Task: estimate the DFT (r2SCAN) result for tetragonal AlNbNiRu in P4mm.
Answer: density ρ 8.342 g/cc, mean nearest-neighbour distance 2.574 Å, cell parameter a 2.985 Å, unit-cell parameter c 6.247 Å and mean bond length between the Nb site and its 14 nearest neighbours 2.840 Å

Q: What does DFT (LDA) give for tetragonal Al4AsN2P in I-4?
A: The volume is 15 Å³/atom.

Q: What does PET-OMat-S (machine-learned potential) give for monoclinic CHf2NTi2 in Pm (remark: without LO-TO splitting)?
A: The top zone-centre optical mode is 628 cm⁻¹.

Q: What does HSE06+D3 give for Sc2CF2 in R-3m (+0.75% biaxial strain in the (0001) plane)?
A: The volume is 13 Å³/atom.

Q: What does DFT-PBEsol give for Rb2TeBr4I2 in I4/m?
A: The electron effective mass m* is 0.45 m0.

Q: What does HSE06+D3(BJ) give for ZrTiS4Br4 in C2?
A: The volume is 24 Å³/atom.

Q: What does r2SCANh+SOC give for Ba4N2HBr in R-3m (+1.5% biaxial strain in the (0001) plane)?
A: The calculated smallest valence-to-conduction band gap at the same k-point is 1.978 eV.

Q: What does SCAN give for orthorhombic CHfNZr in Pmma?
A: The N(E) within ~0.2 eV of EF is 0.388 states/eV per atom.

Q: What does DFT (r2SCAN) give for monoclinic HfIr6Pt3Zr2 in C2/m?
A: The N(E) within ~0.4 eV of EF is 0.478 states/eV per atom, the highest zone-center phonon frequency of the computed cell is 218.2 cm⁻¹ and the alloy formation enthalpy from the P4/mmm parent compounds ZrIr2Pt and HfIr2Pt is 0.475 meV atom⁻¹.

Task: estimate the MACE-MPA-0+D3(BJ) (machine-learned potential) result for tetragonal AuH4NS4W in I-4.
Answer: minimum optical phonon frequency ω_min at the Γ point (imaginary modes negative) -160.5 cm⁻¹

Task: estimate the hybrid DFT (HSE06) result for trigonal AlAsIn2P2 in P-3m1 (remark: without LO-TO splitting).
Answer: top zone-centre optical mode 285 cm⁻¹

Q: What does DFT-PBEsol give for In2PAs in I-42d?
A: The formation enthalpy is -0.2 eV atom⁻¹.

Q: What does DFT (LDA) give for hexagonal GeSi3 in P-6m2 (biaxial ε∥ = -3%, (0001) plane)?
A: The energy relative to the unstrained structure is 26.85 meV atom⁻¹ and the average in-plane stress (σxx + σyy)/2 (tensile > 0) is -7.363 GPa.

Q: What does hybrid DFT (HSE06) give for tetragonal AlNiRuTi in P4mm (remark: doubtful: it includes the strain energy of another functional's geometry)?
A: The formation enthalpy is -0.8 eV atom⁻¹.

Q: What does DFT (r2SCAN) give for YScO2S in P4mm (remark: doubtful)?
A: The c-axis phonon thermal conductivity κph at T = 300 K is 9.973 W m⁻¹ K⁻¹.

Q: What does r2SCAN0 give for MgZnO2 in Cmmm (+0.75% biaxial strain in the (001) plane)?
A: The calculated bandgap is 4.8 eV.
As measured, MgZnO2 (alloy, P63mc) has a band gap of 4.5 eV (film).

Task: estimate the LAK result for cubic BaFeO3.
Answer: volume 13 Å³/atom
As measured, BaFeO3 (R3m) has a volume of 13.08 Å³/atom (293 K, diffraction).

Q: What does SCAN give for trigonal AsGaIn2N2 in P3m1 (sheared by +1.5% between the [1-100] and [11-20] axes)?
A: The N(E) within ~0.2 eV of EF is 0.081 states/eV per atom.

Q: What does r2SCAN+SOC give for cubic RhSbSe in P213?
A: The calculated bandgap is 0.8 eV.

Task: estimate the DFT (LDA) result for rhombohedral HfPd2Te6 in R-3.
Answer: N(E) within ~0.4 eV of EF 0.544 states/eV per atom

Task: estimate the DFT (LDA) result for rhombohedral SeSr2Te in R-3m.
Answer: calculated smallest valence-to-conduction band gap at the same k-point 2.268 eV

Task: estimate the hybrid DFT (HSE06) result for MgPt2In in I4/mmm.
Answer: calculated bandgap 0.0 eV

Q: What does DFT-PBEsol give for cubic K2Te in Fm-3m (uniaxial [001] strain of +4.5%) (remark: without LO-TO splitting)?
A: The top zone-centre optical mode is 111 cm⁻¹.

Task: estimate the DD-RSH-CAM result for tetragonal AlI4Na in I-4 (fixed CuAlI4 cell).
Answer: calculated bandgap 5.8 eV

Task: estimate the PET-MAD-S 1.6 (machine-learned potential) result for hexagonal F6HfNa2 in P-62m.
Answer: polycrystalline shear modulus in the Voigt-Reuss-Hill approximation 34.16 GPa, E_Hill 88.68 GPa, elastic constant C11 116.1 GPa, elastic constant C12 57.41 GPa, elastic constant C13 35.79 GPa and elastic constant C33 171.5 GPa

Q: What does DFT-PBEsol give for tetragonal Mo4Nb5Rh2Ta in I4/mmm?
A: The bulk modulus K is 235 GPa.

Q: What does LDA (VWN) give for orthorhombic Ag4CaLa in Imm2?
A: The N(E) within ~0.2 eV of EF is 0.605 states/eV per atom.

Q: What does HSE06+BSE give for B5N4P in I-4 (+0.8% uniaxial strain along [001])?
A: The refractive index at λ = 589 nm from the Bethe–Salpeter equation is 2.402.

Q: What does DFT-PBEsol give for hexagonal GaKSi in P-6m2?
A: The polycrystalline shear modulus in the Voigt-Reuss-Hill approximation is 25.45 GPa, the E_Hill is 61.58 GPa, the elastic constant C11 is 117.3 GPa, the elastic constant C12 is 30.91 GPa and the elastic constant C13 is 4.23 GPa.

Task: estimate the LDA+U result for D03 Mg3Nd.
Answer: volume 25 Å³/atom
Experiment gives it a volume of 25.23 Å³/atom (diffraction).

Task: estimate the SevenNet-0 (machine-learned potential) result for orthorhombic Hf2Sn in Cmmm.
Answer: minimum optical phonon frequency ω_min at the Γ point (imaginary modes negative) 55.40 cm⁻¹

Task: estimate the vdW-DF3-opt1 result for rhombohedral Br6GaRb2Sc in R-3 (remark: doubtful: the cell is unstable against strain in DFT).
Answer: elastic constant C11 29.81 GPa, elastic constant C12 23.73 GPa, elastic constant C13 15.45 GPa, elastic constant C33 21.05 GPa and elastic constant C44 -5.70 GPa